| Formula | Space group | Case | Theory | Result | observed |
|---|---|---|---|---|---|
| metacinnabar (HgS) | - | (110) slab, t_film = 16.6 Å | PBEsol | electron affinity (EA) 5.3 eV | - |
| alpha-Ga₂O₃ | - | - | PBEsol | total (electronic + ionic) dielectric constant 15 | Ga2O3 (alpha, corundum, R-3c): static permittivity = 18.01 (film, along c, 300 K, infrared ellipsometry with LST relation) |
| RuCu₂Al₆ | No. 164 | neutral copper vacancy, supercell of 36 atoms | r2SCAN | electronic density of states near the Fermi level (within about 0.4 eV) 0.344 states/eV per atom | - |
| SnSiO4 | P-421m | - | PBE | a-axis lattice constant 4.525 angstrom; lattice parameter c 5.966 angstrom; theoretical density 5.730 g/cm3; average nearest-neighbour interatomic distance 1.846 angstrom; minimum nearest-neighbour distance 1.805 angstrom | - |
| MnP-type PdGe(010) surface | No. 62 | t_film = 7.0 Å | r2SCAN | workfunction 4.5 eV | - |
| karrooite (MgTi₂O₅) | - | (001) slab, t_film = 5.1 Å | WC | calculated band-gap energy 2.6 eV | bulk MgTi2O5 (pseudobrookite, Cmcm): band gap = 3.4 eV |
| Mg₂GeSiN₄ | No. 7 | carbon on the nitrogen site (site 1 of 4), 1/16 substitution | PBE+D3 | net spin magnetic moment per cell 1 Bohr magnetons; largest on-site spin moment 0.624 Bohr magnetons | - |
| In₂GaAlP₄ | No. 8 | carbon on the phosphorus site (site 4 of 8), doped with 6.25% carbon | PBEsol | a-axis lattice constant 25.99 angstrom; b 3.914 angstrom; lattice parameter c 6.916 angstrom; average bond length at the dopant site (4 nearest neighbors) 2.078 angstrom; relative change in volume per atom -3.420 % | - |